First-principles data

## YMg2 in P63/mmc
LDA results
enthalpy of formation: -0.08 eV/atom
expt.: formation enthalpy = -36.01 kJ/mol, or -0.1244 eV/atom (calorimetry)